YWO4 (space group Cmmm)
functional: PET-OMat-S (machine-learned potential)
average volume per atom: 13.5 A^3/atom

PtCu2 (space group P-62m)
functional: EAM (force field)
average volume per atom: 12.3 A^3/atom

ZrSnPt3Se10 (space group P3m1), at a pressure of 3 GPa
functional: r²SCAN+D3(BJ)
average volume per atom: 21.3 A^3/atom

rock-salt NbC, +2% isotropic strain within the (110) plane
functional: SOGGA
average volume per atom: 11.2 A^3/atom
lab value: unstrained NbC (Fm-3m): volume = 11.16 Å³/atom (diffraction)

Ni2SeO (space group Fmmm)
functional: r²SCAN+rVV10
average volume per atom: 13.6 A^3/atom

Cu2Ga2S3Se (space group R3m)
functional: r²SCAN+D3(BJ)
average volume per atom: 19.6 A^3/atom

Zr2Sn (space group I4/mcm)
functional: DFT-HSE06
average volume per atom: 22.7 A^3/atom

BaAuSn (space group P63/mmc), +1.5% isotropic strain within the (11-20) plane
functional: HSEsol
average volume per atom: 31.6 A^3/atom

fluorite-type PtAl2, +2.4% uniaxial deformation along [111]
functional: rVV10+SOC
average volume per atom: 17.9 A^3/atom
lab value: unstrained PtAl2 (Fm-3m): volume = 17.20 Å³/atom (diffraction)

NbRuIrMo (space group Pmmm)
functional: SevenNet-l3i5 (machine-learned potential)
average volume per atom: 15.7 A^3/atom

ordered Cd0.6Zn0.4S (space group I-4m2)
functional: Stillinger-Weber (force field)
average volume per atom: 22.7 A^3/atom

Sr3Ga3Ge2SbO14 (space group P321)
functional: DFT-HSE06
average volume per atom: 13.6 A^3/atom